Calculations on khatyrkite (Al₂Cu) with PET-OMat-S (machine-learned potential) yield a volume of 14.9 Å³ per atom. Measurements on it find a volume of 14.96 Å³/atom (diffraction).

Calculations on Mg3ZnS4 in R-3m with r2SCAN meta-GGA yield a formation energy of -1.42 eV per atom.

With HSE06 hybrid DFT, we obtain for TiZn in P4/nmm (remark: without LO-TO splitting) a highest zone-center phonon of 266 cm⁻¹.

Calculations on Rh₇Ga in Fm3̄m with DFT (PBEsol) yield a lowest optical phonon at the zone centre (negative if imaginary) of 115.8 cm⁻¹, an electron-phonon coupling constant λ of 0.365 and an electrons' mean free path at 300 K of 6.836 nm.

With DFT (PBEsol), we obtain for CaCN2 in P63/mmc a volume of 14.3 Å³ per atom. As measured, CaCN2 (R-3m) has a volume of 14.54 Å³/atom (diffraction).

Calculations on BiTlF₆ in R3̄ (ε_biax = +1.2% in the (101̄0) plane) with r2SCAN meta-GGA yield an energy relative to the unstrained cell of 0.529 meV/atom and a mean in-plane stress, positive in tension of 0.411 GPa.

With HSE06 hybrid DFT, we obtain for RbAgTiF₆ in P312 a formation energy of -2.98 eV per atom.

With DFT (PBEsol), we obtain for Ag₃Pd in I4/mmm (at the lattice parameters of Ag₃Cu) a density of states within about 0.2 eV of the Fermi level of 0.288 states/eV per atom and a mean Fermi velocity of 10.44 10⁵ m/s.

Calculations on BiGaTe₃ in Cmc2₁ with r2SCAN+D3(BJ) yield a formation energy of -0.30 eV per atom.

Calculations on Sc₃CoAu₂ in P4/mmm (at the lattice parameters of Sc₃CoPd₂) with r2SCAN meta-GGA yield a lowest optical phonon at the zone centre (negative if imaginary) of 56.13 cm⁻¹.

Calculations on tetragonal barium peroxide in I4/mmm (shear strain of +2.4% between the [001] and [110] directions) with HSE06+BSE yield a binding energy of the lowest direct exciton of 0.908 eV and a refractive index at 589 nm with excitons of 1.913. Experimentally, unstrained BaO2 (I4/mmm) has a refractive index of 1.775 (at 589 nm, middle principal value).

Calculations on SnPb3S3Se in R3m with r2SCAN meta-GGA yield a formation energy of -0.61 eV per atom.

With r2SCAN meta-GGA, we obtain for Pb₃Hf₂O₇ in I4/mmm a volume of 14.9 Å³ per atom.

Calculations on magnesium tungstate in I4₁/a with DFT (PBEsol) (remark: without LO-TO splitting) yield a highest zone-center phonon of 884 cm⁻¹. Experiment gives MgWO4 (wolframite, P2/c) a highest zone-centre phonon of 916.8 cm⁻¹ (single crystal, Raman scattering).

Calculations on K₂CdGeS₄ in I4̄ with SCAN+rVV10 yield a volume of 26.2 Å³ per atom.

Calculations on YScHf₂Ag₂ in P1̄ with HSEsol yield a computed band gap of 0.00 eV.

Calculations on BaIr₂Ru in R3m with vdW-DF-C09 (remark: doubtful: it includes the strain energy of another functional's geometry) yield a formation energy of 0.21 eV per atom.

Calculations on ZnCd₃O₄ in P4̄3m with DFT (PBEsol) yield a computed band gap of 0.00 eV. In the lab, ZnCd3O4 (alloy, Fm-3m) shows an optical gap of 2.8 eV.

Calculations on K₃MgCdBiO₆ in C2 with HSEsol yield a computed band gap of 3.06 eV.

With optB88-vdW, we obtain for strontium telluride in P6₃/mmc (at 1.5 gigapascals) a computed band gap of 1.98 eV. In experiments on SrTe (Fm-3m) at ambient pressure, the smallest direct gap is 3.6 eV (optical spectroscopy).

Calculations on Ti3IrRh2 in P4/mmm with vdW-DF-cx yield a density of states within about 0.2 eV of the Fermi level of 1.129 states/eV per atom.

With DFT (PBEsol), we obtain for SnGe₇ in P3m1 a volume of 24.2 Å³ per atom.

With HSE06 hybrid DFT, we obtain for PbLaS₂F in P4/nmm a formation energy of -1.93 eV per atom.

With SCAN+rVV10, we obtain for ZnLaAg₂ in R3̄m a density of states within about 0.2 eV of the Fermi level of 0.684 states/eV per atom and a mean Fermi velocity of 5.179 10⁵ m/s.

Calculations on Y₂AsO₂ in I4/mmm with SevenNet-l3i5 (machine-learned potential) yield a lowest optical phonon at the zone centre (negative if imaginary) of 57.46 cm⁻¹.

Calculations on ScGaN2 in C2/m (on the lattice of ScInN2) with DFT (PBEsol) yield a computed smallest direct gap of 0.927 eV.

With RPA@r2SCAN, we obtain for In₂AlP₂As in P3̄m1 (remark: doubtful: it includes the strain energy of another functional's geometry) a formation energy of -0.17 eV per atom.

Calculations on zinc disulfide in Pa3̄ with r2SCAN meta-GGA yield a computed band gap of 1.84 eV. In experiments on ZnS2 (Pa-3), the band gap is 2.7 eV.

With DFT (PBEsol), we obtain for Sc5InN6 in Pmmm (remark: without LO-TO splitting) a highest zone-center phonon of 631 cm⁻¹.

Calculations on nitinol in Pnma (at the lattice parameters of TiIr) with r2SCAN meta-GGA (remark: doubtful) yield an electron-phonon coupling constant λ of 0.294 and an electrons' mean free path at 300 K of 3.153 nm.

Calculations on ZnV2Ga4 in I4/mmm with r2SCAN+rVV10 yield a density of states within about 0.2 eV of the Fermi level of 0.425 states/eV per atom.

Calculations on ScAgCuCd in F-43m with HSE06 hybrid DFT (remark: without LO-TO splitting) yield a highest zone-center phonon of 212 cm⁻¹.